Computed values

compound, symmetry, system, functional, average volume per atom [Å^3/atom], measured
YAgTe2, P-421m, -, r2SCAN meta-GGA, 29.9, -
RaSr3Ti4O12, I4mm, -, r²SCAN+rVV10, 12.2, -
DyOBr, R-3m, -, vdW-DF3-opt2, 20.6, -
PdSeO3, C2/m, -, r²SCAN+rVV10, 14.5, "PdSeO3 (P21/m): volume = 15.14 Å³/atom (193 K, diffraction)"
Pd3Se4, Fd-3m, -, r²SCAN+rVV10, 20.7, -
RbYMnWO6, P21, -, r²SCAN+U, 14.2, -
Sc4SeS4, C2/m, -, r2SCAN meta-GGA, 20.3, -
BaPd2Zn3, P6/mmm, -, r²SCAN+rVV10, 19.2, -
Ca2Sn3O8, C2/m, -, r²SCAN+rVV10, 13.7, -
Ta12Al8C3S, R32, non-spin-polarized, r2SCAN meta-GGA, 15.2, -
CeRhIn4Sb, P4/mmm, -, r²SCAN+rVV10, 23.6, -
CeNiGe, P63/mmc, -, r2SCAN meta-GGA, 19.3, CeNiGe (Pnma): volume = 18.83 Å³/atom (diffraction)
SrSc7Cr8Te8O48, P-1, -, r²SCAN+U, 11.4, -
CdInCrS4, Imma, -, r²SCAN+rVV10, 21.1, -
Li3Ni2SbO6, C2/m, -, r²SCAN+U, 9.3, "volume = 9.40 Å³/atom (298 K, diffraction)"
Tl2Cu2SnTe4, Ibam, -, r2SCAN meta-GGA, 30.7, -
YInTe3, Cmc21, -, r²SCAN+rVV10, 36.0, -
Hf16Ti16C32N, Cm, non-spin-polarized, r2SCAN meta-GGA, 11.3, -
HoPtGa, Pnma, -, r2SCAN meta-GGA, 19.1, -
Ti7Co16PbGe8, Fm-3m, -, r2SCAN meta-GGA, 12.5, -
Nd5Ir3, P4/ncc, -, r2SCAN meta-GGA, 25.9, -
Tl2VO3, Cmc21, -, r²SCAN+U, 19.2, -
Lu7TiTa8O32, C2, -, r²SCANh, 12.0, -
hollandite-type KCr4O8, -, -, r2SCAN meta-GGA, 10.7, -
Sb2TeSe2, R-3m, -, r²SCAN+rVV10, 29.0, Sb2TeSe2 (R3m): volume = 28.79 Å³/atom (diffraction)
KCuTe, P63/mmc, -, r²SCAN+rVV10, 28.0, volume = 28.57 Å³/atom (diffraction)
BiGeTe3, R-3, -, HSE06+D3, 31.3, -
Ca8Ti7SiO24, I4/m, -, HSE06 hybrid DFT, 10.9, -
Fe2Ni5Ga, P4/mmm, -, r2SCAN meta-GGA, 11.2, -
YAsTe, Pnma, -, r2SCAN meta-GGA, 25.5, -
Rb2Au17, R-3m, -, r2SCAN meta-GGA, 20.3, -
Er3Au4Al4, Immm, -, r2SCAN meta-GGA, 19.6, -